| Formula | Space group | Case | Functional | Remark | Atomic volume [Å^3/atom] | expt. |
|---|---|---|---|---|---|---|
| La6CdInC2 (lanthanum cadmium indium carbide) | P4/mmm, tetragonal | - | MACE-MPA-0 (machine-learned potential) | - | 28 | - |
| SnSi5C4Ge2 | P3m1 | +1.5% biaxial strain in the (10-10) plane | GFN1-xTB (tight binding) | - | 15 | - |
| WAl intermetallic | Cmme, orthorhombic | - | GGA-PBEsol | - | 16 | - |
| Bi5SbAs6 | Cm, monoclinic | - | GGA-PBE | - | 29 | - |
| SnSi4Ge5 | I-4m2, tetragonal | - | GFN1-xTB (tight binding) | - | 24 | - |
| Li2IrGa intermetallic | F-43m, cubic | - | PET-OMAD-S (machine-learned potential) | - | 13 | Li2IrGa (Fm-3m): volume = 13.77 Å³/atom (diffraction) |
| B27 FeB | - | - | GGA-PBE | - | 8 | volume = 8.23 Å³/atom (300 K, diffraction) |
| Na | Im-3m | - | PET-MAD-S 1.6 (machine-learned potential) | - | 38 | volume = 39.49 Å³/atom (293 K, diffraction) |
| 2H-WSe2 | P63/mmc | - | MACE-MPA-0+D3(BJ) (machine-learned potential) | - | 21 | volume = 20.26 Å³/atom (diffraction) |
| ZrPt3Se8 (zirconium platinum selenide) | P2/m, monoclinic | biaxial ε∥ = -0.8%, (001) plane | vdW-DF | doubtful: it relaxed to a cell whose proportions differ from the given one's by over 8% | 26 | - |
| HNiO2 | C2/m, monoclinic | - | PET-OMat-S (machine-learned potential) | doubtful: this method may have relaxed the cell to another structure than the given one | 8 | - |
| SnGeO2S2 | Cmmm, orthorhombic | under 4 GPa | revPBE+D3(BJ) | - | 15 | - |
| Al4In3P4As3 | R3m, rhombohedral | - | GGA-PBE | - | 24 | - |
| Ga4Se3S | P3m1, trigonal | biaxial ε∥ = -3%, (0001) plane | PET-OMAD-S+D3(BJ) (machine-learned potential) | - | 21 | - |
| BaCaHf2O6 (barium calcium hafnium oxide) | Fm-3m, cubic | - | PET-OMat-S (machine-learned potential) | - | 14 | - |
| hcp Rh | P6_3/mmc, hexagonal | under 4.5 GPa | GFN1-xTB (tight binding) | - | 14 | Rh (Fm-3m) at ambient pressure: volume = 13.75 Å³/atom (diffraction) |
| Yb2SnTiO6 (ytterbium tin titanium oxide) | P4/mmm, tetragonal | - | GGA-PBEsol | - | 12 | - |
| SiGeP2O | P2_1, monoclinic | - | r2SCAN meta-GGA | - | 19 | - |
| Hf2ZrWSi4 (hafnium zirconium tungsten silicide) | Pmmm, orthorhombic | under 12 GPa | GGA-PBE | - | 16 | - |
| WMoB4 (tungsten molybdenum boride) | R-3m, rhombohedral | - | GGA-PBEsol | - | 9 | - |
| Sr6CN2Te | P4/mmm, tetragonal | under 4 GPa | MACE-MPA-0 (machine-learned potential) | - | 24 | - |
| ScInN2 (scandium indium nitride) | R-3m, rhombohedral | biaxial ε∥ = -1.2%, (0001) plane | GGA-PBEsol | - | 12 | - |
| Mn4FeNiB4 (manganese iron nickel boride) | C2/m, monoclinic | - | revPBE | doubtful | 9 | - |
| α-Bi | - | - | revPBE+D3(BJ) | - | 34 | volume = 35.07 Å³/atom (78 K, diffraction) |
| In2CuSn intermetallic | Fm-3m, cubic | - | MACE-MPA-0 (machine-learned potential) | - | 24 | - |
| PdAl2 intermetallic | Fm-3m, cubic | - | rSCAN | - | 17 | - |
| SiGe | I-4m2, tetragonal | - | GGA-PBE | - | 17 | - |
| Ga2AlP3 (gallium aluminum phosphide) | P3m1, trigonal | - | GGA-PBEsol | - | 20 | - |
| Zr2PtNi intermetallic | Amm2, orthorhombic | biaxial ε∥ = -0.75%, (001) plane | GGA-PBEsol | - | 17 | - |
| Sb4S3Te3 | C2/m, monoclinic | under 3 GPa | PBE+D3(BJ) | - | 26 | - |
| La5YO9 (lanthanum yttrium oxide) | R3, rhombohedral | - | GGA-PBEsol | - | 15 | - |
| SnGeTe2 | Pmn2_1, orthorhombic | biaxial ε∥ = +1.6%, (010) plane | optB88-vdW | - | 33 | - |